Computed values

Q: What does PET-OMat-S (machine-learned potential) give for the (11-20) surface of InGaNAs (space group P3m1) (5.6 Å film)?
A: The surface energy is 0.6 J m⁻².

Q: What does MACE-MPA-0 (machine-learned potential) give for zinc telluride (space group F4̄3m)?
A: The bulk modulus is 46 GPa.
Experimentally, ZnTe (F-43m) has a bulk modulus of 51 GPa.